Simulation summary

With SevenNet-l3i5 (machine-learned potential), we obtain for Li8GeO6 [R-3] an arithmetic mean of the Voigt and Reuss shear moduli of 57.03 GPa, an E_VRH of 142.4 GPa, a second-order elastic constant C11 of 177.0 GPa, a second-order elastic constant C12 of 66.03 GPa, a second-order elastic constant C13 of 50.18 GPa and a second-order elastic constant C33 of 165.8 GPa. Calculations on B1 lanthanum phosphide with PBE yield an arithmetic mean of the Voigt and Reuss shear moduli of 45.08 GPa, an E_VRH of 111.6 GPa, a second-order elastic constant C11 of 160.1 GPa, a second-order elastic constant C12 of 26.47 GPa and a second-order elastic constant C44 of 34.47 GPa. Calculations on zinc blende aluminum antimonide with r²SCAN yield an arithmetic mean of the Voigt and Reuss shear moduli of 32.34 GPa, an E_VRH of 81.34 GPa, a second-order elastic constant C11 of 86.14 GPa, a second-order elastic constant C12 of 40.82 GPa and a second-order elastic constant C44 of 41.05 GPa. Experiment gives it a shear modulus of 33 GPa (polycrystal, 298 K), a Young's modulus of 79.4 GPa (zincblende, isotropic polycrystal average), a C11 of 89.39 GPa (sphalerite, 300 K, ultrasonic wave propagation), a C12 of 43.4 GPa and a C44 of 40.76 GPa (single crystal, 298 K). Calculations on B2 TiRu with MACE-MPA-0 (machine-learned potential) yield an arithmetic mean of the Voigt and Reuss shear moduli of 101.9 GPa, an E_VRH of 266.7 GPa, a second-order elastic constant C11 of 418.4 GPa, a second-order elastic constant C12 of 138.4 GPa, a second-order elastic constant C44 of 82.26 GPa and a ν_VRH of 0.308. With PET-OMAD-S (machine-learned potential), we obtain for ScCu6Al6 [No. 71] an arithmetic mean of the Voigt and Reuss shear moduli of 64.87 GPa, an E_VRH of 163.1 GPa, a ν_VRH of 0.257, a polycrystalline longitudinal elastic wave velocity v_l of 6.024 km/s, a transverse elastic wave velocity in the polycrystal of 3.444 km/s and a Debye temperature (elastic) of 475.7 K. With PET-OMAD-S (machine-learned potential), we obtain for TiNbN2 [No. 187] an arithmetic mean of the Voigt and Reuss shear moduli of 145.9 GPa, an E_VRH of 371.3 GPa, a second-order elastic constant C11 of 491.9 GPa, a second-order elastic constant C12 of 168.6 GPa, a second-order elastic constant C13 of 154.7 GPa and a second-order elastic constant C33 of 504.6 GPa. Calculations on In2GaN2As [Imm2] with PET-OMAD-S (machine-learned potential) yield an arithmetic mean of the Voigt and Reuss shear moduli of 39.68 GPa, an E_VRH of 105.3 GPa, a ν_VRH of 0.327, a theoretical Vickers hardness (H_v, empirical model) of 5.991 GPa, a polycrystalline longitudinal elastic wave velocity v_l of 4.924 km/s and a transverse elastic wave velocity in the polycrystal of 2.498 km/s. With PBE, we obtain for Na3Li3Bi2 [No. 156] an arithmetic mean of the Voigt and Reuss shear moduli of 10.35 GPa, an E_VRH of 26.33 GPa, a second-order elastic constant C11 of 36.67 GPa, a second-order elastic constant C12 of 18.43 GPa and a second-order elastic constant C13 of 3.71 GPa. With PET-MAD-S 1.6 (machine-learned potential), we obtain for Ni2NF [No. 115] an arithmetic mean of the Voigt and Reuss shear moduli of 46.73 GPa, an E_VRH of 127.2 GPa, a second-order elastic constant C11 of 225.4 GPa, a second-order elastic constant C12 of 61.34 GPa, a second-order elastic constant C13 of 130.2 GPa and a second-order elastic constant C33 of 369.7 GPa. With PBEsol, we obtain for silver hydride (AgH) [No. 186] an arithmetic mean of the Voigt and Reuss shear moduli of 24.00 GPa, an E_VRH of 66.42 GPa, a second-order elastic constant C11 of 127.1 GPa, a second-order elastic constant C12 of 81.31 GPa and a second-order elastic constant C13 of 76.56 GPa. With SevenNet-0 (machine-learned potential), we obtain for InGaAl2O6 [No. 8] an arithmetic mean of the Voigt and Reuss shear moduli of 62.13 GPa, an E_VRH of 163.4 GPa, a ν_VRH of 0.315, a polycrystalline longitudinal elastic wave velocity v_l of 6.848 km/s, a transverse elastic wave velocity in the polycrystal of 3.556 km/s and a Debye temperature (elastic) of 527.9 K. With PET-OMat-S (machine-learned potential), we obtain for TiPtAl2 [No. 31] an arithmetic mean of the Voigt and Reuss shear moduli of 42.37 GPa and an E_VRH of 114.9 GPa.